DFT results

Q: What does r²SCAN give for GaSi2 (C2/c)?
A: The theoretical density is 3.46 g/cm3, the formation energy with respect to competing phases is 36 meV per atom, the E_coh is 4.02 eV/atom and the N(E_F) is 0.10 per eV per atom.

Q: What does r²SCAN give for La2Ni (C2/m)?
A: The formation energy per atom is -0.19 eV/atom.

Task: estimate the r²SCAN result for potassium chlorate (P3m1).
Answer: volume 16.8 Å^3/atom
When KClO3 (P21/m) is measured, the volume is 17.05 Å³/atom (diffraction).

Q: What does r²SCAN give for GaSi3 (P-3m1)?
A: The volume is 20.5 Å^3/atom.

Task: estimate the r²SCAN+rVV10 result for Mn5S8 (C2/m).
Answer: formation energy per atom -0.87 eV/atom

Task: estimate the G0W0 from r²SCAN, before the exciton result for LiBe4In4Al5Si6N20 (Pc).
Answer: computed G0W0 band gap without excitonic effects 4.98 eV

Task: estimate the r²SCAN result for Al2SnSi2 (Pmma) (nonmagnetic calculation).
Answer: volume 20.7 Å^3/atom

Task: estimate the r²SCAN result for Ta2O2N (P-6).
Answer: net magnetic moment μ 0.00 μB per atom

Task: estimate the r²SCAN result for BCN (P-3m1).
Answer: shear modulus of elasticity 419 GPa and E-modulus 926 GPa

Q: What does r²SCAN+U+rVV10 give for sulfur dioxide (Aea2)?
A: The volume is 17.0 Å^3/atom.
In the lab, SO2 (Aea2) shows a volume of 18.45 Å³/atom (143 K, diffraction).

Q: What does r²SCAN+rVV10 give for LaInSe3 (C2/m)?
A: The formation energy per atom is -1.43 eV/atom.

Q: What does r²SCAN give for Mn3NiCu2 (P42/mmc)?
A: The theoretical density is 7.76 g/cm3, the formation energy with respect to competing phases is 62 meV per atom, the E_coh is 3.78 eV/atom and the N(E_F) is 0.54 per eV per atom.

Task: estimate the r²SCAN+rVV10 result for Cu5InSe4 (P1).
Answer: formation energy per atom -0.25 eV/atom

Q: What does r²SCAN give for Mg2Ga2O5 (C2)?
A: The formation energy per atom is -2.49 eV/atom.

Q: What does r²SCAN+rVV10 give for TlBiZr2S6 (P21/m) (nonmagnetic calculation)?
A: The volume is 23.7 Å^3/atom.

Q: What does HSE give for SbB2O3F3 (P1)?
A: The computed minimum direct energy gap is 6.75 eV.

Task: estimate the r²SCAN result for KZn2Po2 (P2/c).
Answer: theoretical density 6.04 g/cm3, formation energy with respect to competing phases 55 meV per atom, E_coh 2.14 eV/atom and N(E_F) 0.04 per eV per atom

Task: estimate the r²SCAN result for W2Ge (I4/mcm).
Answer: volume 15.3 Å^3/atom

Task: estimate the r²SCAN+rVV10 result for CaMoO3 (Pnma).
Answer: volume 11.7 Å^3/atom
In the lab, it shows a volume of 11.84 Å³/atom (diffraction).

Q: What does r²SCAN give for W2NiC2 (Pmm2)?
A: The theoretical density is 14.25 g/cm3, the formation energy with respect to competing phases is 78 meV per atom, the E_coh is 7.23 eV/atom and the N(E_F) is 0.32 per eV per atom.

Task: estimate the r²SCAN+DMFT at 600 K with a fixed double counting, paramagnetic result for LiCo3Ni4H2 (P-3m1) (double counting: fixed, bands: r2scan, kelvin: 600).
Answer: PM-state E_gap (DMFT) 0.0 eV, max. long-lived local moment m_z (DMFT, PM phase) 0.81 μB and largest equal-time local moment along one axis in DMFT 1.60 μB

Task: estimate the r²SCAN+U result for Cu15Fe3Sc16AlSnO38N (P3).
Answer: volume 12.4 Å^3/atom

Q: What does r²SCAN+rVV10 give for Ag3PtSbTe4 (P21/c) (nonmagnetic calculation)?
A: The theoretical density is 8.48 g/cm3, the E_coh is 3.31 eV/atom and the N(E_F) is 0.193 per eV per atom.

Q: What does r²SCAN give for PdHf2O6 (Pbcn)?
A: The net magnetic moment μ is 0.00 μB per atom.